Calculated properties

PBE predicts that the (111) facet of AuCu3-type Ga3Lu (7.3 Å thick) has a work function of 4.05 eV. PBE0@PBE predicts that the (11-20) facet of Al2CS (R3m) (5.2 Å thick) (remark: doubtful: the step to a band edge, which was taken from another method's bands, may not hold here) has a computed smallest direct gap of 1.557 eV. PW91 predicts that a (001) slab of SrTe (strontium monotelluride) (~13 Å thick, outermost Sr replaced by Ba) has a computed smallest direct gap of 1.545 eV. PBEsol predicts that the (100) facet of As2Ga2HfTi (C2) (4.4 Å thick) has a work function of 4.25 eV. r2SCAN gives the (100) facet of Au2Ca2Pb (P4/mbm) (7.9 Å thick) (remark: doubtful: it includes the strain energy of another functional's geometry) a surface energy of 0.85 J/m². MACE-MPA-0 (machine-learned potential) predicts that an O atom occupying a N lattice site in WC-type niobium(III) nitride (doped at 1 in 18, biaxially strained by +1.5% in the (0001) plane) has a substitution energy of -0.67 eV. PBEsol gives the (010) surface of Ti2HfCN2 (Imm2) (8.7 Å film) a surface energy of 1.61 J/m². PBEsol gives Cd2HgS3 (I-4m2) a lattice constant a of 4.142 Å and a lattice constant c of 17.53 Å. PBE gives WC-type zirconium monosulfide a volume of 17.9 Å³ per atom. Measurements on ZrS (P4/nmm) find a volume of 19.88 Å³/atom (diffraction). MACE-MPA-0 (machine-learned potential) predicts that Al3GePd4 (R3) has a volume of 14.8 Å³ per atom. PBEsol gives Ga4SbAs3 (P3m1) a lattice constant a of 4.092 Å and a lattice constant c of 13.46 Å. BLYP gives the (100) surface of CrMnB8 (C2/m) (10.8 Å film) a computed band gap of 0.00 eV. r2SCAN predicts that α-PbO2-type SnO2 (Pbcn) has a volume of 11.9 Å³ per atom. In the lab, SnO2 (P42/mnm) shows a volume of 11.92 Å³/atom (diffraction). r2SCAN+D3(BJ) gives a P atom occupying a Ge lattice site (site 9 of 12) in CGe3 (R3m) (8.33% P doping) a density of states within about 0.4 eV of the Fermi level of 0.129 states/eV per atom. PBE+rVV10L predicts that the (11-20) facet of δ1-molybdenum mononitride (5.7 Å thick) has a work function of 4.44 eV. As measured, MoN (phase not stated) has a work function of 5.33 eV (capacitor top electrode material). r2SCAN gives AgCuIn4 (I422) a lattice constant a of 6.834 Å, a lattice constant c of 5.381 Å, a density of 8.335 g/cm³, a mean distance to the nearest neighbour of 2.833 Å and a shortest distance between two atoms of 2.690 Å. revPBE predicts that the (001) facet of HfGa2-type Al2Ti (12.0 Å thick) has a density of states within about 0.2 eV of the Fermi level of 0.448 states/eV per atom. PBEsol gives AlMnY (P4/nmm) a volume of 19.7 Å³ per atom. PBEsol predicts that the (10-10) facet of CoNi (R-3m) (3.5 Å thick) has a surface energy of 2.76 J/m². PBEsol predicts that a neutral Zr vacancy in C14 ZrAl2 (P63/mmc) (36-atom cell, Al-rich) (remark: doubtful: the reference from which the result counts may be unsound) has a defect formation energy of 1.54 eV. PBE gives the (111) facet of Mo (molybdenum) (Im-3m) (6.3 Å thick) a work function of 3.93 eV. Experiment gives it a work function of 4.55 eV (bcc, single crystal, (111) face). PBEsol predicts that Al2GaInP4 (Pm) has a volume of 21.5 Å³ per atom. HSE06@PBE gives an ultrathin sheet of PS3Zn (C2/m) (1 layer thick) a computed smallest direct gap of 3.679 eV. PBE+D3 predicts that an Al atom occupying a Sn lattice site in ilmenite-type magnesium metastannate (25% Al doping) has a net spin moment of the cell of 0.998 μB and a largest spin moment on one atom of 0.153 μB.